Au₂CuSn₃ (P-3m1), under uniaxial strain of -2% in the [1-100] direction by PET-OMat-S (machine-learned potential) → volume per atom 22.2 Å³ per atom
wurtzite ZnTe (P63mc) by MACE-MPA-0+D3(BJ) (machine-learned potential) → volume per atom 28.7 Å³ per atom [experiment: volume 27.59 Å³/atom (diffraction)]
zincblende Si₀.₅Ge₀.₅ by PET-OMAD-S (machine-learned potential) → volume per atom 21.2 Å³ per atom
ordered PbHf₀.₅Ti₀.₅O₃ (I4/m), (001) in-plane biaxial strain of -0.75% by PET-OMat-S (machine-learned potential) → volume per atom 13.2 Å³ per atom
Cd4Se3Te (P3m1), +1.2% biaxial strain in the (0001) plane by PET-OMAD-S (machine-learned potential) → volume per atom 30.0 Å³ per atom
CoCu (P-6m2), (11-20) in-plane biaxial strain of -0.8% by DFT-PBEsol → volume per atom 10.8 Å³ per atom
TeI2 (P42/mnm) by DFT (LDA) → volume per atom 43.5 Å³ per atom
HfZr2Ti2N5 (Immm), +0.5% biaxial strain in the (001) plane by DFT-PBEsol → volume per atom 10.9 Å³ per atom
Zr₂PtNiSn₂ (R3m), under uniaxial strain of -1.5% in the [1-100] direction by DFT-PBE → volume per atom 20.6 Å³ per atom
ordered Cs₀.₅Na₀.₅F (R-3m) by SevenNet-0+D3(BJ) (machine-learned potential) → volume per atom 19.3 Å³ per atom
Fe2Co3Pt3 (P-4m2), +0.8% biaxial strain in the (001) plane by AM05 → volume per atom 12.6 Å³ per atom
LiHP₂O₆ (R32) by DFT-PBEsol → volume per atom 6.7 Å³ per atom
BiSbSeTe₂ (Imm2) by PET-OMAD-S (machine-learned potential) → volume per atom 29.7 Å³ per atom
ordered Hf₀.₂₅Zr₀.₇₅S₂ (R-3m) by DFT-r2SCAN → volume per atom 19.5 Å³ per atom
Sr₂SiCO₆ (R32) by DFT-PBE → volume per atom 15.8 Å³ per atom
TaVO5 (Pmn21), -0.8% biaxial strain in the (010) plane by r2SCAN+D3(BJ) → volume per atom 12.7 Å³ per atom [experiment: unstrained TaVO5 (Pnma): volume 16.19 Å³/atom (diffraction)]
TiGeO₄ (Cmmm), (100) in-plane biaxial strain of +2% by DFT-PBE → volume per atom 10.6 Å³ per atom
SnZn₃Te₄ (P4/mmm), P = 1 GPa by DFT-PBE → volume per atom 25.8 Å³ per atom
MgZnGeSb₂ (P-6m2), P = 1.5 GPa by DFT-r2SCAN → volume per atom 25.5 Å³ per atom
ordered In₀.₇₅Al₀.₂₅N (Cm), (001) in-plane biaxial strain of -0.75% by DFT-r2SCAN → volume per atom 14.1 Å³ per atom
HfSc₃N₄ (Pm-3m) by PET-OMAD-S (machine-learned potential) → volume per atom 11.1 Å³ per atom
PbSnO₂S (P4/mmm), P = 3 GPa by DFT-PBE → volume per atom 17.5 Å³ per atom
Li₂PdS₂ (Immm) by DFT-PBE → volume per atom 18.5 Å³ per atom
In₃PAs₂ (Pmm2) by MACE-MPA-0 (machine-learned potential) → volume per atom 28.6 Å³ per atom